First-principles data

Sn3SiO8 [R-3] (+3% uniaxial strain along [11-20], other dimensions held) was studied in vdW-DF-cx, where its calculated smallest direct gap equals 0.517 eV.
Within AM05, HfGeSi2O8 [Cmm2] is found to have a calculated smallest direct gap of 2.262 eV.
HfZr3O8 [P-4m2] (+1.8% shear strain between [110] and [001]) was studied in DFT (PBEsol), where its calculated smallest direct gap equals 4.095 eV.
Within SCAN, ordered FeGe<sub>0.25</sub>Si<sub>0.75</sub> [R3, no. 146] (+2% (0001) biaxial strain) is found to have a calculated smallest direct gap of 0.401 eV.
ordered Ge<sub>0.5</sub>Si<sub>0.5</sub>O<sub>2</sub> [P-3m1, no. 164] (pressurized to 4 GPa) was studied in HSE06@PBE, where its calculated smallest direct gap equals 5.940 eV.
InF<sub>3</sub> (indium fluoride) [Pm-3m, no. 221] (-1.2% (001) biaxial strain) was studied in GW (G₀W₀@PBE), where its calculated smallest direct gap equals 8.328 eV. In the lab, unstrained InF3 (R-3c) shows a band gap of 8.2 eV.
Within PBE0@PBE, RbNbO<sub>3</sub> (rubidium niobate) [Pm-3m, no. 221] (fixed KNbO<sub>3</sub> cell) is found to have a calculated smallest direct gap of 4.501 eV.
Within revPBE, cubic indium phosphide [F-43m, no. 216] is found to have a calculated smallest direct gap of 0.425 eV. Measurements on it find a band gap of 1.35 eV (300 K).
Cu<sub>2</sub>PbO<sub>2</sub> [C2/c, no. 15] (applied [001]–[010] shear of +3.38%) was studied in DFT (PBEsol), where its calculated smallest direct gap equals 0.741 eV. Experimentally, unstrained Cu2PbO2 (C2/c) has a band gap of 1.7 eV (powder, optical measurement).
wurtzite tin carbide (+1.5% (0001) biaxial strain, out-of-plane dimension fixed) was studied in GW (G₀W₀@PBE), where its calculated smallest direct gap equals 1.053 eV.
cobalt triantimonide skutterudite was studied in DFT (PBEsol), where its calculated smallest direct gap equals 0.273 eV. As measured, CoSb3 (Im-3) has a band gap of 0.23 eV (skutterudite).
Within DFT-LDA, CsICl<sub>2</sub> (cesium dichloroiodide) [R-3m, no. 166] is found to have a calculated smallest direct gap of 2.392 eV.